DFT results

Ba$_5$CAs$_2$ (P1, No. 1); r2SCAN; largest atomic magnetic moment 0.11 Bohr magnetons; magnetic polarization J 0.00 T; absolute value of the spin polarization at E$_F$ 0.00 %
Mn8Co16Si7As (Fm-3m); r2SCAN; largest atomic magnetic moment 3.15 Bohr magnetons; magnetic polarization J 1.36 T; absolute value of the spin polarization at E$_F$ 100 %; E(lowest non-FM order) − E(FM) 95 meV per magnetic atom
V2HF3 (Amm2); r2SCAN; largest atomic magnetic moment 1.95 Bohr magnetons; magnetic polarization J 0.00 T; E(lowest non-FM order) − E(FM) -92 meV per magnetic atom
Li$_3$FeN$_2$ (Ia-3, No. 206); r2SCAN; largest atomic magnetic moment 3.19 Bohr magnetons; magnetic polarization J 0.00 T; E(lowest non-FM order) − E(FM) -683 meV per magnetic atom
NiScRhO$_5$ (P2$_1$/c, No. 14); r2SCAN+U; largest atomic magnetic moment 1.46 Bohr magnetons; magnetic polarization J 0.00 T; absolute value of the spin polarization at E$_F$ 92 %; E(lowest non-FM order) − E(FM) -29 meV per magnetic atom
CoPb (P-3, No. 147); r2SCAN (remark: the magnetic order is undecided); largest atomic magnetic moment 1.90 Bohr magnetons; magnetic polarization J 0.46 T; absolute value of the spin polarization at E$_F$ 35 %; E(lowest non-FM order) − E(FM) 1 meV per magnetic atom
NiSi2O5 (Pbcn); r2SCAN+U; largest atomic magnetic moment 1.71 Bohr magnetons; magnetic polarization J 0.00 T; E(lowest non-FM order) − E(FM) -2 meV per magnetic atom
tetragonal Fe2As (P4/nmm); OFR2; largest atomic magnetic moment 2.58 Bohr magnetons; magnetic polarization J 0.00 T; absolute value of the spin polarization at E$_F$ 0.00 %; E(lowest non-FM order) − E(FM) -12 meV per magnetic atom [experimental value: ordered moment 2.05 μB (Cu2Sb type, for Fe, M(II) site)]
NaAgFe$_2$S$_4$ (Pc, No. 7); r2SCAN; largest atomic magnetic moment 3.36 Bohr magnetons; magnetic polarization J 0.00 T; E(lowest non-FM order) − E(FM) -500 meV per magnetic atom
Mn2Si (Fm-3m); r2SCAN; largest atomic magnetic moment 3.79 Bohr magnetons; magnetic polarization J 0.00 T
La3Re3O11 (Pn-3); r2SCAN; largest atomic magnetic moment 0.60 Bohr magnetons; magnetic polarization J 0.00 T; absolute value of the spin polarization at E$_F$ 0.00 %; E(lowest non-FM order) − E(FM) -26 meV per magnetic atom
La4O5 (P-3m1); r2SCAN (remark: the magnetic order is undecided); largest atomic magnetic moment 0.16 Bohr magnetons; magnetic polarization J 0.00 T; absolute value of the spin polarization at E$_F$ 37 %
Fe$_{11}$CuAl$_{22}$ (P4mm, No. 99); r2SCAN; largest atomic magnetic moment 1.41 Bohr magnetons; magnetic polarization J 0.00 T; absolute value of the spin polarization at E$_F$ 0.00 %; E(lowest non-FM order) − E(FM) -25 meV per magnetic atom
TaNbMn$_4$Sn$_2$ (P4/mmm, No. 123); r2SCAN; largest atomic magnetic moment 3.43 Bohr magnetons; magnetic polarization J 0.96 T; absolute value of the spin polarization at E$_F$ 32 %; E(lowest non-FM order) − E(FM) 174 meV per magnetic atom
ThMn$_3$Al$_2$ (P6/mmm, No. 191); r2SCAN; largest atomic magnetic moment 3.57 Bohr magnetons; magnetic polarization J 0.00 T; absolute value of the spin polarization at E$_F$ 0.00 %; E(lowest non-FM order) − E(FM) -100 meV per magnetic atom
NiF$_3$ (C2/c, No. 15); r2SCAN+U; largest atomic magnetic moment 1.00 Bohr magnetons; magnetic polarization J 0.27 T; absolute value of the spin polarization at E$_F$ 100 %; E(lowest non-FM order) − E(FM) 6 meV per magnetic atom
Ga2MoO5 (P2/c); r2SCAN; largest atomic magnetic moment 0.90 Bohr magnetons; magnetic polarization J 0.00 T; E(lowest non-FM order) − E(FM) -15 meV per magnetic atom
VSb$_3$S$_6$ (Pmn2$_1$, No. 31); r2SCAN+rVV10; largest atomic magnetic moment 1.92 Bohr magnetons; magnetic polarization J 0.10 T; E(lowest non-FM order) − E(FM) 2 meV per magnetic atom
HgMnS$_2$ (I-42d, No. 122); r2SCAN; largest atomic magnetic moment 4.13 Bohr magnetons; magnetic polarization J 0.00 T; E(lowest non-FM order) − E(FM) -99 meV per magnetic atom
La2NiCoO6 (P21/c); r2SCAN+U; largest atomic magnetic moment 1.54 Bohr magnetons; magnetic polarization J 0.30 T; E(lowest non-FM order) − E(FM) 48 meV per magnetic atom
Ta$_2$MoFe$_6$ (R-3m, No. 166); PBEsol (remark: the magnetic order is undecided); largest atomic magnetic moment 1.43 Bohr magnetons; magnetic polarization J 0.16 T; absolute value of the spin polarization at E$_F$ 7 %
FeNbTe$_2$ (P3m1, No. 156); r2SCAN+rVV10; largest atomic magnetic moment 1.84 Bohr magnetons; magnetic polarization J 0.00 T; absolute value of the spin polarization at E$_F$ 0.00 %; E(lowest non-FM order) − E(FM) -33 meV per magnetic atom
NaCuNi$_3$O$_8$ (R-3m, No. 166); HSE06; largest atomic magnetic moment 1.10 Bohr magnetons; magnetic polarization J 0.00 T; E(lowest non-FM order) − E(FM) -20 meV per magnetic atom
CoTeO$_3$ (R-3, No. 148); r2SCAN+U+rVV10; largest atomic magnetic moment 2.60 Bohr magnetons; magnetic polarization J 0.00 T; E(lowest non-FM order) − E(FM) -5.9 meV per magnetic atom
TmFeO$_3$ (Pnma, No. 62); r2SCAN+U (remark: 4f moments left out); largest atomic magnetic moment 3.93 Bohr magnetons; magnetic polarization J 0.00 T; E(lowest non-FM order) − E(FM) -202 meV per magnetic atom [experimental value: saturation magnetisation 0.014 T (orthoferrite, weak net moment)]
BaFeTe$_3$ (Aea2, No. 41); r2SCAN; largest atomic magnetic moment 3.24 Bohr magnetons; magnetic polarization J 0.00 T; E(lowest non-FM order) − E(FM) -69 meV per magnetic atom
MnCo$_3$B$_4$ (Pm, No. 6); r2SCAN; largest atomic magnetic moment 2.19 Bohr magnetons; magnetic polarization J 0.42 T; absolute value of the spin polarization at E$_F$ 64 %; E(lowest non-FM order) − E(FM) 12 meV per magnetic atom [experimental value: Co0.75Mn0.25B (alloy, Pnma): saturation moment per atom 0.2646 μB (VSM)]
CaNiN$_2$ (Ibam, No. 72); r2SCAN (remark: the magnetic order is undecided); largest atomic magnetic moment 0.06 Bohr magnetons; magnetic polarization J 0.00 T; absolute value of the spin polarization at E$_F$ 33 %; E(lowest non-FM order) − E(FM) 0.0 meV per magnetic atom
AgTaSb2Te6 (P21/m); r2SCAN+rVV10 (remark: the magnetic order is undecided); largest atomic magnetic moment 0.51 Bohr magnetons; magnetic polarization J 0.03 T; absolute value of the spin polarization at E$_F$ 14 %; E(lowest non-FM order) − E(FM) 0.0 meV per magnetic atom
Mg4Mn3Ga3 (Cmcm); r2SCAN; largest atomic magnetic moment 3.52 Bohr magnetons; magnetic polarization J 0.00 T; absolute value of the spin polarization at E$_F$ 0.00 %; E(lowest non-FM order) − E(FM) -30 meV per magnetic atom
In$_2$MoO$_5$ (Cc, No. 9); r2SCAN; largest atomic magnetic moment 1.09 Bohr magnetons; magnetic polarization J 0.00 T
1T-VSe$_2$ (P-3m1, No. 164); r2SCAN+D4 (remark: the magnetic order is undecided); largest atomic magnetic moment 1.24 Bohr magnetons; magnetic polarization J 0.20 T; absolute value of the spin polarization at E$_F$ 82 %; E(lowest non-FM order) − E(FM) 3 meV per magnetic atom